MnZnO3 (space group R32) | GGA-PBEsol (remark: doubtful) | hole conductivity effective mass (directional harmonic mean) 3.852 m_e
AuBr (space group P42/ncm) | PBE+D3(BJ) (remark: doubtful) | CBM effective mass 0.72 m_e
monoclinic ordered As₂S₁.₅Te₁.₅ (space group C2/m) | PBE+D3(BJ) | atomic volume 24 Å³ per atom
GaAl3N4 (space group Pm), Pm order with 42% unlike pairs | PET-OMat-S (machine-learned potential) | atomic volume 11 Å³ per atom
Cd2SSe (space group P3m1), at 0.5 GPa | GGA-PBEsol (remark: without LO-TO splitting) | highest optical phonon frequency at Γ 267 1/cm
rhombohedral AgBS₂ (space group R3m) | PET-OMAD-S (machine-learned potential) (remark: without LO-TO splitting) | highest optical phonon frequency at Γ 872 1/cm
orthorhombic Sn₂CuAg₅ (space group Pmm2), under uniaxial strain of -1.5% in the [100] direction | GGA-PBE | atomic volume 19 Å³ per atom
LiBSe2 (space group P3m1), +1.5% biaxial strain in the (0001) plane | DFT-LDA | strain along the (0001) plane normal -0.597 %
TlAg3Se2 (space group C2/m), -2.4% biaxial strain in the (001) plane | GGA-PBEsol | theoretical energy band gap 0.2 eV
rock-salt ScN (space group Fm-3m) | LAK | atomic volume 12 Å³ per atom; vs lab value: volume 11.39 Å³/atom (diffraction)
tetragonal Ru₂YP₂ (space group I4/mmm), under uniaxial strain of +1% in the [001] direction | GGA-PBEsol | atomic volume 15 Å³ per atom
rhombohedral ordered Sn₀.₁₂₅Ge₀.₁₂₅Si₀.₇₅ (space group R3m), +2.4% isotropic strain within the (0001) plane | GGA-PBEsol | atomic volume 23 Å³ per atom
orthorhombic ordered PbHf₀.₅Ti₀.₅O₃ (space group Pmm2) | GGA-PBE (remark: doubtful) | CBM effective mass 1.20 m_e
hexagonal Sr₃BAsO₃ (space group P6₃/mmc) | GGA-PBE | GH 36.50 GPa | E_Hill 89.35 GPa | C11 126.3 GPa | C12 35.09 GPa | C13 26.40 GPa
hexagonal In (space group P6/mmm) | r²SCAN | atomic volume 27 Å³ per atom; vs lab value: In (I4/mmm): volume 26.02 Å³/atom (diffraction)
tetragonal SnHfPb₂O₆ (space group P4/mmm) | r²SCAN+rVV10 (remark: doubtful: it includes the strain energy of another functional's geometry) | formation energy from the elements -2.3 eV/atom
WC-type CrC, -2% isotropic strain within the (0001) plane | rSCAN | DOS near EF (about ±0.2 eV) 0.276 states/eV per atom | Fermi-surface average of vF 4.069 10⁵ m/s | E_strain 15.84 meV per atom | average in-plane stress (tensile positive) -15.48 GPa
rhombohedral Fe₂RuScO₆ (space group R3) | DFT-LDA (remark: doubtful) | theoretical energy band gap 0.0 eV
rhombohedral ordered MgGe₀.₅Si₀.₅O₃ (space group R3) | GGA-PBEsol | a 4.872 Å | c lattice constant 13.67 Å | crystallographic density Dx 4.349 g/cc | ⟨dNN⟩ 1.859 Å | min. Si–1NN distance 1.784 Å | longest Si bond length in the first coordination shell 1.850 Å
trigonal PtPdS₂ (space group P3̄m1) | GGA-PBEsol | atomic volume 16 Å³ per atom
monoclinic Ga₆SbBi₅ (space group Cm) | PET-MAD-S 1.6 (machine-learned potential) | atomic volume 32 Å³ per atom
B1 LiH, +1% isotropic strain within the (001) plane | AM05 | theoretical minimum direct energy gap 2.776 eV
trigonal Bi₅SbTe₆ (space group P3m1) | r²SCAN+rVV10 (remark: doubtful: it includes the strain energy of another functional's geometry) | formation energy from the elements -0.2 eV/atom
InAl2As3 (space group C222), -0.8% uniaxial strain along [010] | DFT-LDA | theoretical minimum direct energy gap 0.985 eV
L12 Ni₃Ge, at the lattice parameters of Ni₃Si | r²SCAN | Fermi-surface average of vF 1.796 10⁵ m/s | largest single-site spin moment (m_max) 0.033 μB
orthorhombic ordered CrW₀.₅Mo₀.₅N₂ (space group Pmm2), -1.5% isotropic strain within the (001) plane | GGA-PBEsol | longest N bond length in the first coordination shell 2.101 Å | strain along the (001) plane normal 0.838 %
orthorhombic V₂WHfO₈ (space group Cmmm), ferromagnetic order | HSE | net magnetic moment μ 0.3 μ_B/atom
6H-SiC, initially P63mc | HSE | theoretical energy band gap 2.9 eV; vs lab value: band gap 3.03 eV (6H)
monoclinic CdBe₅O₆ (space group Cm) | PBEsol+U | theoretical energy band gap 2.5 eV
tetragonal CoFe₂Ru (space group P4/mmm) | SCAN | net magnetic moment μ 2.2 μ_B/atom
monoclinic SnTiSe₂Te₂ (space group Pm) | PBE+D3(BJ) | crystallographic density Dx 6.017 g/cc | ⟨dNN⟩ 2.656 Å | a 6.329 Å | b-axis length 3.704 Å | c lattice constant 6.830 Å | β (conventional cell) 91.92 deg
tetragonal ordered Sn₀.₅Ge₀.₅Se₂ (space group I4̄), +1.5% isotropic strain within the (001) plane | HSE06@PBE | theoretical energy band gap 2.2 eV